compound  space group  system  theory  remark  result  lab value
bismuth nickelate (BiNiO3)  No. 161  ε_biax = +1.6% in the (0001) plane  DFT (PBEsol)  -  εzz (z normal to the (0001) plane) -1.715 %  -
lithium niobium oxide (Li7NbO6)  No. 146  ε_biax = +2% in the (0001) plane  DFT (PBE)  -  calculated Eg (direct) 3.903 eV  -
zinc telluride (ZnTe)  No. 160  -  PBE+D4  -  mean atomic volume 29 A^3/atom  ZnTe (F-43m): volume 28.08 Å³/atom (diffraction)
tantalum niobium nitride (TaNbN)  No. 8  ε_biax = +3% in the (001) plane  DFT (PBEsol)  -  mean density of states in a window of roughly ±0.2 eV centred on EF 0.384 states/eV per atom; E_strain 32.32 meV per atom; mean in-plane normal stress in the tension-positive convention 13.21 GPa  -
ordered Sn0.5Si0.5O2  No. 7  ε_biax = +2% in the (001) plane  TPSS  doubtful  directionally averaged hole effective mass (harmonic mean) 4.093 m_0  -
CsAsI4  Cmmm  -  DFT (PBEsol)  -  calculated electronic band gap 1.0 eV  -
As1 Cd2 Cl1  No. 156  -  DFT (PBEsol)  -  ΔEf -0.3 eV per atom  -
θ-TaN  P-6m2  +2.4% biaxial strain in the (0001) plane, other dimensions held  MACE-MPA-0 (machine-learned potential)  -  lowest zone-center optical phonon frequency (negative if imaginary) 384.4 cm-1  -
ordered InGa0.5Al0.5O3  No. 146  at p = 7.5 GPa  DFT (PBE)  -  relative volume variation -4.235 %  -
lanthanum yttrium aluminum oxide (LaYAl2O6)  No. 123  ε_biax = +3% in the (001) plane  MACE-MPA-0 (machine-learned potential)  -  E_strain 21.14 meV per atom; mean in-plane normal stress in the tension-positive convention 10.12 GPa  -
scandium yttrium indium oxide (Sc2YInO6)  No. 8  -  DFT (PBEsol)  -  calculated Eg (direct) 3.310 eV  -
CoMnV2O7  C2  +1.5% uniaxial strain along [010]  DFT (PBEsol)  -  calculated electronic band gap 0.0 eV  -
CdI2-type hafnium diselenide  -  ε_biax = +2% in the (0001) plane  DFT (LDA)  without LO-TO splitting  ω_max(Γ) 209 cm-1  -
S1 Se1 W1  No. 160  -  PBE+D3(BJ)  -  mean atomic volume 19 A^3/atom  -
Zn4SSe2Te  I-4  +2.25% uniaxial strain along [100], other dimensions held  DFT (PBE)  -  E_strain 2.643 meV per atom; uniaxial stress σ (positive in tension) 1.716 GPa  -
yttrium scandium nitride (YSc2N3)  No. 71  at p = 8 GPa  DFT (PBE)  -  calculated electronic band gap 0.0 eV  -
CuSnO2  P4mm  -  vdW-DF-cx  doubtful: it relaxed to a cell whose proportions differ from the given one's by over 8%  mean atomic volume 14 A^3/atom  -
Mn2PbNb2O9  Cmc21  -  PBE+U  -  ΔEf -2.4 eV per atom  -
Cd4SnSe5  I4/mmm  -  DFT (PBEsol)  -  density ρ 6.919 g cm⁻³; average nearest-neighbor distance ⟨dNN⟩ 2.807 Å; length of lattice vector a 4.035 Å; cell parameter along the c axis 28.39 Å; mean distance between the cadmium site and the 6 closest atoms 2.844 Å  -
iron monoantimonide (FeSb)  No. 63  -  DFT (PBEsol)  -  mean atomic volume 17 A^3/atom  -
2H-Si0.5Ge0.5  -  ε_biax = +0.8% in the (10-10) plane  GFN1-xTB (tight binding)  without LO-TO splitting  ω_max(Γ) 329 cm-1  Si0.5Ge0.5 (diamond-type random alloy, Fd-3m): highest zone-centre phonon 490 cm⁻¹ (film, 300 K, Raman scattering)
C4 Mo2 Si1 Ti1  No. 156  P3m1-type order, 40% pairs of dissimilar atoms  DFT (PBEsol)  -  mean atomic volume 12 A^3/atom  -
CuLi2F3  Immm  at 4.5 GPa  PBE+D3(BJ)  -  directionally averaged hole effective mass (harmonic mean) 2.518 m_0  -
intermetallic MnCoPdNi  No. 25  -  DFT (PBEsol)  -  mean atomic volume 12 A^3/atom  -
cobalt (Co)  No. 229  -  DFT (PBE)  -  mean density of states in a window of roughly ±0.2 eV centred on EF 1.512 states/eV per atom; Fermi-surface average of vF 3.181 10⁵ m/s; spin polarisation in the vicinity of the Fermi level -80.76 %; largest local spin magnetic moment μ_spin 1.779 μ_B  Co (Im-3m): ordered moment 1.7 μB (film, for Co)
C1 Nb1 P1 V1  No. 160  -  DFT (PBE)  -  mean atomic volume 13 A^3/atom  -
intermetallic CoPd2Au2Cu  No. 6  ε_biax = +1% in the (001) plane  DFT (PBE)  -  spin polarisation in the vicinity of the Fermi level -58.97 %; largest local spin magnetic moment μ_spin 1.980 μ_B; E_strain 2.192 meV per atom; mean in-plane normal stress in the tension-positive convention 2.337 GPa  -
Sc2MnAlO6  P4/mmm  -  DFT (LDA)  -  density ρ 4.756 g cm⁻³; average nearest-neighbor distance ⟨dNN⟩ 1.942 Å; length of lattice vector a 3.594 Å; cell parameter along the c axis 7.237 Å; mean distance between the scandium site and the 12 closest atoms 2.547 Å  -
LuAgZnP2  P3m1  -  HSE06@PBE  -  calculated electronic band gap 1.0 eV  -
CsCl-type LuAu  -  (001) biaxial strain, ε∥ = +3%, ε⊥ = 0  DFT (PBEsol)  doubtful  E_strain 21.89 meV per atom  -
ordered Cd0.25Zn0.75S0.5Se0.5  No. 156  (0001) biaxial strain, ε∥ = -3.6%, ε⊥ = 0  DFT (PBE)  -  lowest zone-center optical phonon frequency (negative if imaginary) 25.51 cm-1  -
tetragonal PTO  No. 99  -  DFT (r2SCAN)  -  mean atomic volume 13 A^3/atom  volume 12.62 Å³/atom (298 K, diffraction)